First-principles data

crystal & space group & case & theory & remark & result & lab value \\
\hline
Zr3NbN4 & Cmmm & - & DFT (PBE) & - & mean density of states in a window of roughly ±0.2 eV centred on EF 0.396 states/eV per atom & - \\
zinc-blende AlSb & - & - & DFT-LDA & - & electron band mass 0.34 m_0 & electron mass 0.3 m_e (mean value) \\
zinc-blende ZnSe & F-43m & +0.75% biaxial strain in the (001) plane & PBEsol on HSE06 bands + spin-orbit coupling & - & μn (directional avg., T = 300 K) 788.0 cm²/(V s); directionally averaged electron mobility in the plane of the applied strain at T = 300 K 787.9 cm²/(V s); μe,⊥(300 K) along the strain-plane normal 788.1 cm²/(V s); orientation-averaged mobility of holes at 300 K 79.20 cm²/(V s); μh (strain-plane average, 300 K) 72.64 cm²/(V s); μp normal to the strained plane at 300 K 92.33 cm²/(V s) & unstrained ZnSe (F-43m): hole mobility 28 cm²/(V s) (298 K); unstrained ZnSe (sphalerite, F-43m): electron mobility 540 cm²/(V s) (298 K) \\
beta-Li3Sb & - & uniaxial strain ∥ [111]: +1%, transverse dimensions constant & DFT-LDA & - & elastic strain energy 0.461 meV per atom; σ (uniaxial, tension positive) 1.055 GPa & - \\
MgO & Fm-3m, no. 225 & - & GW (G0W0@PBE) & - & calculated min. direct gap 7.223 eV & band gap 7.8 eV (rock-salt, approximate) \\
α-LiAlO2 & R-3m & at 4.5 GPa & DFT (PBE) & - & V/N 8 Å^3/atom & LiAlO2 (P41212) at ambient pressure: volume 10.52 Å³/atom (diffraction) \\
ZnSiN2 & R-3m, no. 166 & - & DFT (PBEsol) & without LO-TO splitting & highest optical phonon frequency at Γ 725 cm-1 & - \\
KAlSi & F-43m, no. 216 & - & DFT (PBEsol) & - & ν (Hill average) 0.323; longitudinal sound velocity vl (polycrystalline) 5.245 km s⁻¹; S-wave velocity of the polycrystalline material 2.685 km s⁻¹; Debye temperature ΘD from the average sound velocity 307.6 K & - \\